SrCaZrTiO<sub>6</sub> [I-4], +1% [100] uniaxial strain; PET-MAD-S 1.6+D3(BJ) (machine-learned potential); energy relative to the unstrained cell 0.840 meV/atom; uniaxial stress, positive in tension 2.159 GPa
body-centered cubic Mo; r²SCAN; volume 15.7 Å³/atom; vs expt.: volume 15.59 Å³/atom (diffraction)
Sc4GaN5 [R-3m], on the lattice of Sc4InN5; GGA-PBE; computed band gap 0.49 eV
Au<sub>2</sub>In<sub>3</sub>Sn [R3m], +0.5% [1-100] uniaxial strain; PET-OMAD-S (machine-learned potential); volume 23.7 Å³/atom